Formula, Space group, System, Theory, Remark, Result, expt.
Ag2GeS3, "Cc, monoclinic", +1.5% (001) biaxial strain, GGA-PBEsol, -, strain energy 2.712 meV/atom; average in-plane stress (tensile positive) 1.440 GPa, -
cubic LaMn7O12, -, under 4 GPa pressure, GGA-PBEsol, -, net magnetization 1.33 μB per atom, "LaMn7O12 (C2/m): net moment 0.2 μB/atom (a remanent moment, at a low temperature, by magnetisation measurements, on a polycrystal)"
VSn2PtS8, P-3m1, no spin, rev-vdW-DF2, -, energy relative to the solution obtained from ferromagnetic initial spins 155.8 meV per V atom, -
C2N2TaZr3, "R-3m, rhombohedral", "(0001) plane strained biaxially by +2%, remaining dimensions unchanged", mTASK, -, density of states within about 0.2 eV of the Fermi energy 0.275 states/eV per atom, -
Cr5B3 (chromium boride), "I4/mcm, tetragonal", -1.5% (001) biaxial strain, r²SCAN, -, density of states within about 0.4 eV of the Fermi energy 0.740 states/eV per atom; strain energy 8.365 meV/atom; average in-plane stress (tensile positive) -9.943 GPa, -
Co4NiCu intermetallic, "P3m1, trigonal", -, r²SCAN, -, density of states within about 0.2 eV of the Fermi energy 0.750 states/eV per atom; spin polarization around the Fermi energy -64.31 %; max. atomic spin moment ms 1.908 μ_B, -
MoTlBr6 (molybdenum thallium bromide), "Fm-3m, cubic", -, r²SCAN, -, cell volume per atom 47.4 A^3/atom, -
NbCd3, Pm-3m, -, GGA-PBEsol, -, C44 71.96 GPa; polycrystalline Poisson's ratio ν (Hill average) 0.287; longitudinal sound speed in the polycrystalline material 4.449 km/s; transverse acoustic velocity vT in polycrystalline form 2.431 km/s; ΘD (elastic) 302.4 K, -
ordered Hf0.5Zr0.5TiPd, "I4/mmm, tetragonal", "I4/mmm-type order, 100% pairs of dissimilar atoms", BEEF-vdW, -, density of states within about 0.4 eV of the Fermi energy 0.789 states/eV per atom, -
CaLaPd2As2, P-3m1, on the lattice of BaLaPd2As2, GGA-PBEsol, -, calculated band gap Eg 0.00 eV, -
AuGaS2 (gold gallium sulfide), "I-42d, tetragonal", -, GGA-PBEsol, doubtful: two programs disagree under PBEsol, cell volume per atom 20.7 A^3/atom, -
ordered LiSn0.5Ge0.5Se2, "I-42m, tetragonal", -, r²SCAN, -, cell volume per atom 23.5 A^3/atom, -
Li2ThBi2 intermetallic, "P-3m1, trigonal", under 2 GPa pressure, r2SCAN+rVV10, -, harmonic mean of the directional hole effective masses 0.277 m_0, -
S5SeTiZr2, "Cm, monoclinic", -1.5% (001) biaxial strain, rev-vdW-DF2, -, cell volume per atom 21.3 A^3/atom, -
Ir2CoNiAl4 intermetallic, "P4mm, tetragonal", -, r²SCAN, -, K0 208 GPa, -
Co3GePdSi3, "R3, rhombohedral", under 20 GPa pressure, HSE06, -, density of states within about 0.2 eV of the Fermi energy 0.283 states/eV per atom, -
C4Te6, "P2_1/c, monoclinic", under 2 GPa pressure, LDA, -, cell volume per atom 22.7 A^3/atom, -
InSiTe3, P-31m, +3% shear strain between [11-20] and [1-100], LDA, -, calculated band gap Eg 0.25 eV, -
HfGa2-type Al2Ti, -, under 10 GPa pressure, r²SCAN, -, density of states within about 0.4 eV of the Fermi energy 0.385 states/eV per atom, -
tetragonal LaVO4, I41/amd, -1% uniaxial strain along [100], SevenNet-l3i5 (machine-learned potential), -, cell volume per atom 15.5 A^3/atom, unstrained LaVO4 (P21/c): volume 13.91 Å³/atom (diffraction)
ZnSnS3 (zinc tin sulfide), "R-3, rhombohedral", -, r2SCAN+D3(BJ), -, harmonic mean of the directional hole effective masses 0.539 m_0, -
tin dibromide, "Pnma, orthorhombic", under uniaxial strain of -3% in the [001] direction, rev-vdW-DF2, -, calculated direct band gap 2.417 eV, unstrained SnBr2 (Pnma): band gap 3.4 eV
Pb4Ga4GeS12, P-421c, +1.2% biaxial strain in the (001) plane, HSE06, -, cell length a 12.99 Å; c-axis length 6.211 Å; theoretical density 4.956 g/cm^3; mean nearest-neighbor separation 2.369 Å; shortest bond length from Pb to its first coordination sphere 2.790 Å; longest center-to-vertex distance in the Pb coordination polyhedron 3.654 Å, "unstrained Pb4Ga4GeS12 (tetragonal, P-421c): a = 12.673, c = 6.128 Å, density 5.281 g/cm³ (calculated from X-ray cell)"
Ag8In2PbSb4Sn, "Cmmm, orthorhombic", -, HSEsol, doubtful, density of states within about 0.4 eV of the Fermi energy 0.286 states/eV per atom, -